Simulation summary

HSE03 gives Rb4KNaAu2O2 (P4/mmm) (-4.5% biaxial strain in the (001) plane, other dimensions held) (remark: doubtful: the step to a band edge, which was taken from another method's bands, may not hold here) a calculated band gap of 0.93 eV.
GW (G0W0@PBEsol) predicts that ordered Hf0.5Zr0.5O2 (P-4m2, No. 115) (under an applied pressure of 3 GPa) has a calculated band gap of 6.02 eV.
GW (G0W0@PBE) predicts that WCrSe4 (P-6m2) (+3% shear strain between [1-100] and [0001]) has a calculated band gap of 0.95 eV.
DFT-PBE gives Ni2Cu3 (C2/m, No. 12) (+2.4% (001) biaxial strain) a calculated band gap of 0.00 eV.
DFT-HSE06 gives In2Ga2SeTe3 (Fmm2) (-3% biaxial strain in the (100) plane) a calculated band gap of 0.31 eV.
DFT-PBEsol gives Sc3InGaN5 (I4mm) (-0.5% uniaxial strain along [001]) a calculated band gap of 0.37 eV.
HSE06@PBE gives t-HfO2 a calculated band gap of 6.36 eV. In the lab, HfO2 (phase not stated) shows a band gap of 6.0 eV (gate dielectric).
HSE06@PBE predicts that MgZn3Cd2O6 (Cm, No. 8) (+2% (100) biaxial strain) has a calculated band gap of 2.03 eV.
revPBE gives BaZrPb6 (P4/mmm) a calculated band gap of 0.00 eV.
DFT-HSE06 predicts that ordered HgSe0.75Te0.25 (P3m1, No. 156) has a calculated band gap of 0.00 eV.
HSE06@PBE predicts that LiZnPS4 (I-4) (at 0.5 GPa) has a calculated band gap of 3.78 eV. In experiments on LiZnPS4 (I-4) at ambient pressure, the optical gap is 3.38 eV (at an unstated temperature).
DFT (LDA) predicts that ordered LuTa0.5Nb0.5O4 (P2, No. 3) has a calculated band gap of 3.51 eV.
HSE06+D3(BJ) gives InAlN2 (Cm) (-3% uniaxial strain along [100]) a calculated band gap of 2.43 eV. In experiments on Al0.5In0.5N (alloy, wurtzite, P63mc), the optical gap is 2.56 eV (film, sputtered on sapphire, degenerate n-type 10^20-10^21 cm-3, Burstein-Moss shifted).
AM05 predicts that PbHgSSe (P4/mmm) (on the lattice of PbCdSSe) has a calculated band gap of 0.00 eV.
revTPSS predicts that LaOs2Si2 (I4/mmm, No. 139) has a calculated band gap of 0.00 eV.
DFT-PBE predicts that NbWSi4 (Amm2, No. 38) ((010) plane strained biaxially by +2.4%, remaining dimensions unchanged) has a calculated band gap of 0.00 eV.
MS2 gives Co4GaGe3 (Pmc2_1, No. 26) (under an applied pressure of 6 GPa) a calculated band gap of 0.00 eV.
DFT-HSE06 predicts that K5AgS3 (P-62m, No. 189) (using the K5AgSe3 cell parameters) has a calculated band gap of 1.89 eV.
DFT-PBE gives GeHfO4 (P21/c) a calculated band gap of 2.39 eV.
DFT-HSE06 gives MgSnN2 (P3m1) (at 8 GPa) a calculated band gap of 0.99 eV. In the lab, MgSnN2 (alloy, Fm-3m) at ambient pressure shows a band gap of 2.3 eV.
DFT-PBEsol gives MoAg (P-6m2, No. 187) (using the CoAg cell parameters) a calculated band gap of 0.00 eV.
DFT-PBEsol gives ordered In0.25Al0.75P0.5As0.5 (Pmm2, No. 25) (under an applied pressure of 1 GPa) a calculated band gap of 1.03 eV.
DFT-PBEsol predicts that Zr3Mo3Si2 (R32, No. 155) has a calculated band gap of 0.00 eV.
DFT-HSE06 predicts that CdZn6O7 (C2/m, No. 12) has a calculated band gap of 2.04 eV.